Calculated properties

PET-OMAD-S (machine-learned potential) run on LuTi₂Ga₄ [I4/mmm], +3.6% uniaxial strain along [001] finished: volume = 17.1 Å³ per atom
DFT-PBEsol run on L12 TiCo3 [Pm-3m], -2.4% biaxial strain in the (111) plane (remark: doubtful: the cells may be in different spin or electronic states, so their differences needn't come from the stated change) finished: lowest optical-branch frequency at the BZ center (negative for an imaginary mode) = 206.6 1/cm
rigid-ion Morse (force field) run on Sr₃Ti₂ZrO₉ [P3̄m1] finished: single-crystal elastic constant C44 = 88.12 GPa, Poisson's ratio (Hill) = 0.270, longitudinal wave velocity of the polycrystalline aggregate = 7.558 km s⁻¹, transverse wave speed cT in a polycrystalline solid = 4.241 km s⁻¹, Debye temperature from elastic constants = 600.8 K
optPBE-vdW run on ordered InP₀.₇₅Sb₀.₂₅ [R3m] finished: formation energy = -0.15 eV per atom
DFT-r2SCAN run on LaCN₂I [P2₁/m] finished: volume = 18.8 Å³ per atom
SevenNet-0 (machine-learned potential) run on Hf₄SiP [I422] finished: lowest optical-branch frequency at the BZ center (negative for an imaginary mode) = 88.86 1/cm
N12 run on Mg2Si [Fm-3m] finished: volume = 19.9 Å³ per atom; vs lab value: volume = 21.22 Å³/atom (diffraction)
MACE-MPA-0 (machine-learned potential) run on Ba₂AuAl₇ [P4̄m2] finished: formation energy = -0.32 eV per atom